[hybrid DFT (HSE06)] TlP2N3F2 (Fdd2): computed band gap = 5.3 eV
[hybrid DFT (HSE06)] half-Heusler LiMgSb (F4̄3m): computed band gap = 1.7 eV
[HSE06+D3] indium trichloride (P6₃/mmc): computed band gap = 4.3 eV
[GW (G0W0 from r2SCAN)] F3 H1 Na3 Rb1 (Pm3̄m), start: r²SCAN: computed band gap = 8.4 eV
[hybrid DFT (HSE06)] lead bismuth cadmium oxide (PbBi₂CdO₆) (R3): computed band gap = 2.7 eV
[DFT (r2SCAN)] B3 Ca4 K1 O9 (Ama2): computed band gap = 5.4 eV
[r2SCAN+rVV10] Nb2O5 (Pmmn), no spin: computed band gap = 2.7 eV; vs measured: Nb2O5 (U3O8 type): band gap = 3.3 eV
[hybrid DFT (HSE06)] Rb2ScGaF6 (Fm-3m): computed band gap = 5.4 eV
[HSE06+D3] LaCdI5 (C2/m): computed band gap = 2.6 eV
[PBE0] caesium hexafluorohafnate (Fm3̄m): computed band gap = 10.0 eV
[r2SCAN+D4] Br1 Cd1 Cl1 (R3m): computed band gap = 3.6 eV
[DFT (r2SCAN)] alpha-trisilicon tetranitride (P31c): computed band gap = 5.3 eV; vs measured: optical gap = 5.6 eV (powder, diffuse reflectance edge)
[hybrid DFT (HSE06)] Br6 Cd1 Ga2 I2 (P3̄): computed band gap = 1.8 eV
[hybrid DFT (HSE06)] intermetallic LiMnBi (P4/nmm): computed band gap = 1.2 eV
[DD-r2SCANH with spin-orbit coupling] sulvanite-type Cu3NbS4 (P-43m): computed band gap = 3.0 eV
[r2SCAN+rVV10] thallium magnesium telluride (Tl₂Mg₃Te₄) (Pm): computed band gap = 1.6 eV
[hybrid DFT (HSE06)] Ba2 Cl1 H3 (P3̄m1): computed band gap = 3.0 eV
[hybrid DFT (HSE06)] Al1 Br1 Mg1 Te2 (P3m1): computed band gap = 1.9 eV
[hybrid DFT (HSE06)] germanium(II) sulfide (R3m): computed band gap = 1.9 eV; vs measured: GeS (orthorhombic, Pnma): band gap = 1.65 eV (direct)
[hybrid DFT (HSE06)] Cd1 Ge1 O4 Sr1 (I4̄): computed band gap = 3.6 eV
[hybrid DFT (HSE06)] potassium titanium oxide (K₆Ti₂O₇) (P2₁/c): computed band gap = 5.1 eV
[hybrid DFT (HSE06)] F6 Hg3 S2 Si1 (P3̄m1): computed band gap = 4.5 eV
[DFT (r2SCAN)] lithium zinc molybdenum nitride (Li₂ZnMo₂N₄) (P31m): computed band gap = 0.3 eV
[r2SCAN+rVV10] KWOF5 (Cm): computed band gap = 4.6 eV
[HSE06+D3] diantimony triselenide (P3̄m1): computed band gap = 0.2 eV; vs measured: Sb2Se3 (orthorhombic, Pnma): band gap = 1.2 eV
[DFT (r2SCAN)] copper zinc hafnium telluride (Cu₂ZnHfTe₄) (P4̄2m): computed band gap = 1.7 eV
[hybrid DFT (HSE06)] GeSeS (Pmmn): computed band gap = 1.0 eV
[hybrid DFT (HSE06)] potassium silver chloride (K₃Ag₂Cl₅) (Imm2): computed band gap = 4.1 eV
[HSE06 with spin-orbit coupling] defect chalcopyrite mercury gallium telluride: computed band gap = 1.2 eV
[hybrid DFT (HSE06)] Br1 Cl8 Cs3 Ge3 (Pmn2₁): computed band gap = 2.1 eV
[GW (G0W0 from r2SCAN)] Cl2 Ge2 S1 (Cmcm), start: r²SCAN: computed band gap = 1.7 eV
[DFT (r2SCAN)] Tl3NbO4 (Ama2): computed band gap = 2.8 eV